CrMg2AsO6 (space group Cmcm) by PBE+U => atomic volume 14 Å³/atom
Co4TiZrSc2 (space group P4/mmm), (100) biaxial strain, ε = +3.6% by MACE-MPA-0 (machine-learned potential) => atomic volume 15 Å³/atom
sulfuryl chloride (space group Fdd2), under 2 GPa by HSE06+D3 => atomic volume 19 Å³/atom
RuKO3 (space group R-3), (0001) biaxial strain, ε = +4.5% by MACE-MPA-0 (machine-learned potential) => atomic volume 16 Å³/atom
Sn2CaTe3 (space group Immm) by MACE-MPA-0 (machine-learned potential) => atomic volume 33 Å³/atom
Pt4LiCa2Ge3 (space group P-4m2) by r²SCAN => atomic volume 18 Å³/atom
C2I4O2Pt2 (space group C2/c), under 6 GPa by r2SCAN+rVV10 => atomic volume 22 Å³/atom
VTaSi (space group P4/nmm) by DFT-LDA => atomic volume 14 Å³/atom
TlAlPAs (space group I41md) by PBEsol+D3 => atomic volume 20 Å³/atom
C3H3BrO2 (space group Cmc2_1), under 3 GPa by HSE06+D3 => atomic volume 11 Å³/atom [experimental value: C3H3BrO2 (Cmc21) at ambient pressure: volume 12.60 Å³/atom (291 K, diffraction)]
HgCdMgTe3 (space group C222_1) by PBEsol+D3(BJ) => atomic volume 33 Å³/atom
Cu2CdGeS2Te2 (space group Ama2) by r²SCAN => atomic volume 24 Å³/atom
PbHgMg4Se4Te2 (space group Cm), (010) biaxial strain, ε = -3% by CHGNet 0.3.0 (machine-learned potential) => atomic volume 31 Å³/atom
Pd8Mg6SbAs (space group P2/m), (001) biaxial strain, ε = -0.5% by GGA-PBEsol => atomic volume 16 Å³/atom
Ti2CaBaO6 (space group Amm2) by GGA-PBEsol => atomic volume 12 Å³/atom
RuCo3Y2Ge4 (space group P-4m2) by GGA-PBEsol => atomic volume 16 Å³/atom